Computed values

the yttrium nickel aluminum silicide Y$_2$NiAl$_4$Si$_2$ (I4/mmm) was studied in r²SCAN, where its calculated band gap equals 0.0 eV.
the rhenium cobalt silicide ReCo$_2$Si (Fm$\bar{3}$m) was studied in r²SCAN, where its calculated band gap equals 0.0 eV.
Within rSCAN, SnS (P21/m) (-2% biaxial strain in the (001) plane) is found to have a calculated band gap of 0.0 eV. Experimentally, unstrained SnS (orthorhombic (GeS-type, Pnma)) has a band gap of 1.16 eV (single crystal, 20 K, x-polarised optical absorption).
Within GW (G₀W₀@HSE06), B4BiAsSb2 (Amm2) (+0.8% biaxial strain in the (001) plane) is found to have a calculated band gap of 1.1 eV.